Simulation summary

crystal	symmetry	system	functional	remark	result	observed
rutile SnO2	P42/mnm	-	LDA	-	elastic constant C44 93.76 GPa; Poisson's ratio (Hill average) 0.307	C44 103.1 GPa (single crystal, 300 K), Poisson's ratio 0.29 (298 K)
intermetallic HfTaFe4	P63mc	+0.75% biaxial strain parallel to (0001)	PBE	-	strain normal to the (0001) plane -0.424 %	-
Ta2NbCo9	R3m	-	PBEsol	-	volume 11.5 Å³/atom	-
lead magnesium iron hydride (PbMgFeH6)	F-43m	P = 16 GPa	revPBE	doubtful	hole mass (harmonic mean over directions) 1.989 m_e	-
indium scandium nitride (InScN2)	R3m	-	PBEsol	doubtful	hole mass (harmonic mean over directions) 0.931 m_e	-
TlI-type SnS	-	-1.5% biaxial strain parallel to (100)	PBE	-	theoretical band gap 0.20 eV	unstrained SnS (orthorhombic distorted rocksalt): band gap 1.1 eV
CsI	Fm-3m	+3% biaxial strain in the (111) plane	PBEsol	-	lattice constant a 7.681 Å; density 3.822 g/cm³; mean distance to the nearest neighbour 3.840 Å; shortest distance from Cs to its first shell of neighbours 3.840 Å; longest distance from Cs to its first shell of neighbours 3.840 Å; strain normal to the (111) plane -4.259 %	CsI (Pm-3m): density 4.53 g/cm³ (undoped); unstrained CsI (β, rock-salt, Fm-3m): a = 7.66 Å
strontium hafnium titanium oxide (Sr3HfTi2O9)	P4/mmm	+0.8% biaxial strain parallel to (110)	r2SCAN	-	volume 12.8 Å³/atom	-
α-cristobalite-like CO2	P41212	-	PBEsol	-	volume 7.6 Å³/atom	CO2 (Pa-3): volume 14.82 Å³/atom (150 K, diffraction)
PrBiTe2Cl2	P4mm	-	HSE06	-	theoretical band gap 1.83 eV	-
chromium fluoride (CrF3)	R-3c	+3.6% biaxial strain in (0001), no Poisson relaxation	PBEsol+U	-	largest spin moment on one atom 2.862 μB	unstrained CrF3 (R-3c): ordered moment 3 μB (for Cr, 4.2 K)
Ge3N4	P31c	+2% biaxial strain parallel to (0001)	PET-OMat-S (machine-learned potential)	-	energy relative to the unstrained cell 10.51 meV/atom; mean in-plane stress, positive in tension 6.492 GPa	-
MnSiO3	R-3	-	PBEsol	-	energy of formation -2.23 eV/atom	MnSiO3 (P-1): formation enthalpy -2.738 eV/atom (298 K, crystalline)
niobium iron antimonide (NbFeSb)	F-43m	-	GW (G0W0@LDA)	-	theoretical smallest direct gap 0.824 eV	-
ruthenium tungsten oxide (RuWO5)	Amm2	-	WC	-	density of states at the Fermi level 0.241 states/eV per atom	-
Cd5S2Se2Te	R3m	-	PET-OMat-S (machine-learned potential)	-	lowest optical phonon at the zone centre (negative if imaginary) 23.34 cm⁻¹	-